First-principles data

Sc$_2$InGaN$_4$ (Cmmm, #65) was studied in DFT (PBEsol), where its volume per atom equals 11.1 Å³ per atom.
Within DFT (PBEsol), BeZnSe$_2$ (R3m, #160) (+0.5% biaxial strain in the (0001) plane) is found to have a volume per atom of 19.7 Å³ per atom.
In experiments on LaCd (Pm-3m), the volume is 29.66 Å³/atom (diffraction). CsCl-type LaCd (Pm$\bar{3}$m, #221) was studied in revTPSS, where its volume per atom equals 29.1 Å³ per atom.
When CdSe (P63mc) at ambient pressure is measured, the volume is 28.05 Å³/atom (diffraction). cubic cadmium(II) selenide (F$\bar{4}$3m, #216) (at 3 GPa) was studied in Stillinger-Weber (force field), where its volume per atom equals 26.3 Å³ per atom.